First-principles data

Within DFT (PBEsol), Ba2NiCdC6 in Fm-3m is found to have an energy of formation of 1.97 eV/atom. Within SevenNet-0 (machine-learned potential), Cu2GaInO4 in P-3m1 is found to have an energy of formation of -1.22 eV/atom. Within DFT (PBE), an atomically thin sheet of Mo2SSe3 is found to have a calculated smallest direct gap of 1.583 eV. HfZrN2 in P4/mmm was studied in DFT (r2SCAN), where its density of states within about 0.2 eV of the Fermi level equals 0.309 states/eV per atom and its mean Fermi velocity equals 10.14 10⁵ m/s. Within PBE+U, Eu3Sb2As2 in Fdd2 is found to have an energy of formation of -0.87 eV/atom. YbGeP2 in P3m1 was studied in DFT (LDA), where its density of states within about 0.2 eV of the Fermi level equals 1.136 states/eV per atom and its mean Fermi velocity equals 1.421 10⁵ m/s. Sn2CGe in Pmn2_1 was studied in MACE-MPA-0 (machine-learned potential), where its lowest optical phonon at the zone centre (negative if imaginary) equals 59.70 cm⁻¹. Within DFT (PBEsol), YGa2N3 in P-3m1 is found to have a volume of 11.0 Å³/atom. AuIn3 in P6_3/mmc was studied in r²SCAN+D4 (remark: doubtful: it includes the strain energy of another functional's geometry), where its energy of formation equals -0.03 eV/atom. Within GW (G0W0@PBE), tungsten(IV) selenide in P6_3/mmc (lattice fixed to that of WS2) is found to have a calculated band gap of 0.99 eV. When WSe2 (P63/mmc) is measured, the band gap is 1.2 eV (n-type). Within DFT (PBE), an atomically thin sheet of molybdenum(IV) telluride (both in-plane lattice constants changed by +1.5%) is found to have a mean distance to the nearest neighbour of 2.746 Å, a height between the outermost atoms of 3.578 Å, a shortest distance from Mo to its first shell of neighbours of 2.746 Å and a longest distance from Mo to its first shell of neighbours of 2.746 Å. B20 cobalt monosilicide was studied in DFT (PBE), where its shear modulus (Hill average) equals 115.2 GPa, its Young's modulus (Hill average) equals 293.0 GPa, its elastic constant C11 equals 359.8 GPa, its elastic constant C12 equals 140.5 GPa and its elastic constant C44 equals 119.1 GPa. When it is measured, the C11 is 345.3 GPa (single crystal, 300 K), the C12 is 131.3 GPa (single crystal, 300 K) and the C44 is 115.9 GPa (single crystal, 300 K).